Simulation summary

LDA predicts that the (11-20) face of rubidium hexafluoroarsenate(V) (space group R-3) (3.8 Å film) has an EA of 3.46 eV. LDA predicts that a sheet of BiVS2Se2 (space group Pm) (2 layers) (remark: doubtful) has a density of electronic states g(E) within roughly 0.2 eV on either side of the Fermi level of 0.276 states/eV per atom. PBE0 predicts that a cobalt substitutional on chromium (Co_Cr) in chromic fluoride (space group R-3c) (1 in 8) (remark: doubtful) has a calculated widest gap in the density of states around E_F of 2.543 eV. r2SCAN+rVV10 gives Mg4Ag5Cd (space group P4/mmm) a density of electronic states g(E) within roughly 0.2 eV on either side of the Fermi level of 0.268 states/eV per atom. PBE+D3 gives the (11-20) surface of AlH3 (space group R-3c) (4.5 Å film) (remark: doubtful: it includes the strain energy of another functional's geometry) a surface energy per unit area of 0.70 J m-2. PBEsol gives the (001) face of TaW2 (space group Fmmm) (13.5 Å film) a density of electronic states g(E) within roughly 0.2 eV on either side of the Fermi level of 0.602 states/eV per atom. optB88-vdW gives a neutral Si-on-Co antisite (next to 7 Si and 1 V) in VCoNiSi3 (space group R3m) (36-atom cell) a density of electronic states g(E) within roughly 0.4 eV on either side of the Fermi level of 0.533 states/eV per atom. rVV10 gives a two-dimensional (2D) nanosheet of SnBiSbTe4 (space group R3m) (1 layer) an orientationally averaged effective hole mass (harmonic average) of 0.190 m0. HSE06@PBE gives a sheet of In2SeS (space group P3m1) (2 layers) a calculated minimum direct energy gap of 1.947 eV. PBE gives the (001) face of C49 titanium disilicide (3.6 Å film) (remark: doubtful: it includes the strain energy of another functional's geometry) a surface energy per unit area of 1.73 J m-2. PBEsol predicts that the (11-20) face of AlBSb2 (space group R3m) (4.0 Å film) has an EA of 4.13 eV. PBEsol gives Ga2C3N6 (space group R-3c) a unit cell dimension a of 5.596 angstrom, a unit-cell parameter c of 27.87 angstrom, a crystal density of 3.421 g/cm^3, an avg. NN distance r_NN of 1.372 angstrom and an average nearest-neighbor distance around Ga (CN = 6) of 2.063 angstrom. r2SCAN predicts that PdSn4 (space group Ccce) has a mean atomic volume of 24.1 Å³ per atom. Experimentally, it has a volume of 23.55 Å³/atom (diffraction). PBE+D3(BJ) predicts that a neutral missing antimony atom (V_Sb) (site 3 of 3) in BiSb3SeTe5 (space group Cm) (30-atom cell) (remark: doubtful) has a net magnetic moment of the simulation cell (spin only) of 0.040 μ_B and a largest local magnetic moment (spin contribution) of 0.003 μ_B. PBEsol predicts that a vanadium substitutional on sulfur in CsRbSCl6 (space group F-43m) (1 in 4) has a net magnetic moment of the simulation cell (spin only) of 1.001 μ_B and a largest local magnetic moment (spin contribution) of 1.000 μ_B. rev-vdW-DF2 predicts that a two-dimensional (2D) nanosheet of germanous oxide (space group P4/nmm) (2 layers) has an EA of 3.72 eV. LAK predicts that a sheet of MgFeClBr3 has a largest local magnetic moment (spin contribution) of 3.600 μ_B. LDA (VWN) gives the (110) face of HfZrC2 (space group P4/mmm) (9.4 Å film) (remark: doubtful: it includes the strain energy of another functional's geometry) a surface energy per unit area of 2.07 J m-2. r2SCAN gives Sn3PbSe3S (space group P4/mmm) a shear modulus (VRH average) of 30.67 GPa, an isotropic Young's modulus in the Voigt–Reuss–Hill (VRH) scheme of 77.61 GPa, a ν (Hill average) of 0.265, an aggregate compressional wave velocity V_P of 3.882 km s⁻¹, a polycrystalline transverse sound velocity of 2.194 km s⁻¹ and a Debye temperature from elastic constants of 241.8 K. PBE predicts that Sr2TiNbO6 (space group P4/mmm) has a unit cell dimension a of 5.658 angstrom, a unit-cell parameter c of 4.012 angstrom, a crystal density of 5.326 g/cm^3, an avg. NN distance r_NN of 2.165 angstrom and an average nearest-neighbor distance around Nb (CN = 6) of 2.006 angstrom. LDA predicts that a sheet of InS (space group P63/mmc) (1 layer) has an EA of 4.90 eV. PBE gives the (0001) face of TiW4 (space group R-3m) (9.2 Å film) a surface energy per unit area of 3.22 J m-2. PBEsol predicts that a neutral missing aluminum atom (V_Al) (next to 1 P and 3 Sb) in Al2PSb (space group P3m1) (36-atom cell, from the pure elements) (remark: doubtful) has a defect formation energy of 1.57 eV. HSE06@PBE predicts that the (10-10) face of gallium mononitride (13.9 Å film) has an E_vac − E_VBM of 6.53 eV. When GaN (P63mc) is measured, the ionisation energy is 7.5 eV (p-type; sum of electron affinity and band gap).